Simulation summary

[rev-vdW-DF2] CuGaO₂ in Cmc2₁, -0.8% uniaxial deformation along [001]: volume = 12 Å³/atom [experiment: unstrained CuGaO2 (R-3m): volume 11.32 Å³/atom (diffraction)]